First-principles data

crystal; symmetry; case; experiment; method; remark; result
Sr2LaIn; Fm-3m; -; -; PBE; -; formation energy 0.03 eV/atom
Al₂SiO₅; C2/c, monoclinic; -; Al2SiO5 (Pnma): band gap = 9.1 eV (single crystal, XPS valence edge plus core-level electron energy loss onset); HSE06@PBE; -; calculated band gap 7.42 eV
Sn3SiGe4; P3m1; -; -; PBEsol+D3(BJ); doubtful: it includes the strain energy of another functional's geometry; formation energy 0.07 eV/atom
SrZrPt₂Ga₂; Imm2, orthorhombic; under 0.5 GPa; -; PET-OMAD-S (machine-learned potential); -; volume 19.7 Å³/atom
Ge₄C; Imma, orthorhombic; -; -; PBEsol; -; density of states within about 0.2 eV of the Fermi level 0.183 states/eV per atom
SnCdO₂; P4mm, tetragonal; under 3 GPa; -; vdW-DF-cx; doubtful: the average over energy may be far from the value at the Fermi level itself, and can even change the other way; density of states within about 0.4 eV of the Fermi level 0.307 states/eV per atom
AlAu2; I4/mmm; on the lattice of ScAu2; -; PBEsol; -; "density of states within about 0.2 eV of the Fermi level 0.283 states/eV per atom; mean Fermi velocity 10.80 10⁵ m/s"
ordered Ge₀.₅Sn₀.₅O; P4mm, tetragonal; -; -; PBE0@PBE; -; calculated band gap 2.03 eV
Ga3AlNAs3; Cm; -; -; PBE+D3(BJ); doubtful: it includes the strain energy of another functional's geometry; formation energy -0.27 eV/atom
Fe₃Co₂Ni; P4/mmm, tetragonal; +2% uniaxial deformation along [001]; -; EAM (force field); -; volume 11.4 Å³/atom
InAl2P3; P3m1; -; -; GW (G₀W₀@PBE); -; calculated smallest direct gap 2.681 eV
Ga₂SbBi; P4mm, tetragonal; -; -; PBE+D3(BJ); -; mean Fermi velocity 5.922 10⁵ m/s
OI-hafnium oxide; -; biaxial ε∥ = +1.6%, (100) plane; unstrained HfO2 (monoclinic, P21/c): smallest direct gap = 5.61 eV (powder, 300 K, diffuse reflectance); HSE06@PBE; -; calculated smallest direct gap 5.849 eV
Pb3ZrTi2O9; Pm; +2.25% biaxial strain in the (001) plane; -; HSE03; -; calculated band gap 3.10 eV
osbornite (titanium nitride); -; -1% uniaxial deformation along [001]; -; r2SCAN+D3(BJ)-ATM; without LO-TO splitting; highest zone-center phonon frequency 560 cm-1
BaSrTi2O6; Fm-3m; -1% uniaxial strain along [001]; -; rigid-ion Morse (force field); -; volume 12.4 Å³/atom